calcium magnesium chloride (CaMgCl4) (P4/mmm, No. 123) / HSE / computed minimum vertical band gap: 4.581 eV
Au4O3S3 (C2, No. 5), +1% (001) biaxial strain / vdW-DF-C09 / computed minimum vertical band gap: 0.602 eV
NaLiSb2F12 (R-3m), -0.8% biaxial strain in the (10-10) plane / GGA-PBE / computed minimum vertical band gap: 4.754 eV
magnesium chloride (MgCl2) (I-42d, No. 122) / r²SCAN / computed minimum vertical band gap: 6.190 eV; vs lab value: MgCl2 (R-3m): band gap 7.5 eV (estimated from Cl K X-ray emission and absorption spectra)
lithium titanium tungsten oxide (Li2TiWO6) (R3, No. 146), -1.2% axial strain in the [0001] direction / GGA-PBE / computed minimum vertical band gap: 2.963 eV
Cd2SnZnO4 (Pmm2) / GGA-PBE / computed minimum vertical band gap: 1.486 eV
4H-Ge, -3% (0001) biaxial strain / PBE0 / computed minimum vertical band gap: 1.242 eV
indium gallium phosphide (InGaP2) (P3m1, No. 156), +2% axial strain in the [11-20] direction / HSE06@PBE / computed minimum vertical band gap: 1.283 eV; vs lab value: unstrained Ga0.5In0.5P (alloy, F-43m): band gap 1.9 eV (298 K, direct, random alloy (disordered Ga/In))
CsTlF3 (Fm-3m), +1.6% biaxial strain in the (110) plane, other dimensions held / HSE06@PBE / computed minimum vertical band gap: 4.013 eV
hafnium titanium oxide (HfTiO4) (P-4m2, No. 115) / PBE0 / computed minimum vertical band gap: 4.668 eV
hafnium zirconium oxide (HfZrO4) (Pc, No. 7), -0.5% (010) biaxial strain / DFT-LDA / computed minimum vertical band gap: 3.751 eV
4H-SiC, under biaxial strain of +1.5% in the (0001) plane, other dimensions fixed / HSE06@PBE / computed minimum vertical band gap: 4.403 eV; vs lab value: unstrained SiC (3C, F-43m): smallest direct gap 6.0 eV (298 K)
Zn2GeTe3 (P3m1, No. 156) / rev-vdW-DF2 / computed minimum vertical band gap: 0.967 eV
aluminum selenide (Al2Se3) (R3, No. 146) / GGA-PBE / computed minimum vertical band gap: 1.220 eV; vs lab value: Al2Se3 (wurtzite, P63mc): band gap 3.1 eV (298 K)
Bi2Sb4Se3Te6, 2D slab / HSE / computed minimum vertical band gap: 1.334 eV
lanthanum yttrium oxide (LaYO3) (P3m1, No. 156) / HSE06@PBE / computed minimum vertical band gap: 6.269 eV
cesium strontium chloride (CsSrCl3) (Cm, No. 8) / PBE0@PBE / computed minimum vertical band gap: 7.352 eV
SnS, sheet, +1.5% biaxial strain in its plane / HSE06@PBE / computed minimum vertical band gap: 1.876 eV
Zn2SSe (Cm, No. 8) / HSE06@PBE / computed minimum vertical band gap: 2.703 eV
SrAl2ZrO6 (Imm2), at 3 GPa / GGA-PBEsol / computed minimum vertical band gap: 3.448 eV
Mg2Zn3S4Se (R3m) / PBE0 / computed minimum vertical band gap: 3.547 eV
magnesium zinc selenide (Mg3ZnSe4) (P3m1, No. 156) / HSE06@PBE / computed minimum vertical band gap: 3.059 eV
rutile-type SiO2 / r2SCAN0 / computed minimum vertical band gap: 8.886 eV; vs lab value: optical gap 8.75 eV (single crystal, 290 K, optical absorption threshold)
B-Nb2O5 (C2/c, No. 15) / HSE06@PBE / computed minimum vertical band gap: 4.710 eV; vs lab value: Nb2O5 (orthorhombic, Pbam): band gap 3.5 eV
BN (P6_3/mmc, No. 194), +2.4% (0001) biaxial strain / r²SCAN / computed minimum vertical band gap: 4.047 eV; vs lab value: BN (hexagonal (layered), P63/mmc): smallest direct gap 6.42 eV (film, 300 K, photocurrent excitation spectroscopy)
indium gallium aluminum oxide (InGaAl2O6) (R3, No. 146), +1.5% (0001) biaxial strain / DFT-LDA / computed minimum vertical band gap: 3.029 eV
2H-SnS2, under biaxial strain of +3% in the (0001) plane, other dimensions fixed / HSE06@PBE / computed minimum vertical band gap: 1.943 eV; vs lab value: unstrained SnS2 (CdI2 type (C6), P-3m1): smallest direct gap 2.88 eV (direct transition, optical absorption)
cesium cadmium iodide (CsCdI3) (Pm-3m, No. 221) / MS2 (remark: doubtful: the gap is so narrow that the bands may be crossed or inverted) / computed minimum vertical band gap: 0.461 eV
barium aluminum hafnium oxide (BaAl2HfO6) (P4/mmm, No. 123), same cell size and shape as SrAl2HfO6 / GGA-PBE / computed minimum vertical band gap: 2.706 eV
gallium aluminum oxide (GaAl3O6) (R3, No. 146) / HSE / computed minimum vertical band gap: 6.463 eV; vs lab value: GaAl3O6 (alloy, R-3c): band gap 7.88 eV (film, XPS energy-loss onset)
Hg3SSeTe (P3m1), +1.6% biaxial strain in the (0001) plane, other dimensions held / PBE0 (remark: doubtful: the k-mesh, or the interpolation on it, may be too coarse) / computed minimum vertical band gap: 0.657 eV
IrPS (Pmn2_1, No. 31) / DFT-LDA (remark: doubtful) / computed minimum vertical band gap: 1.548 eV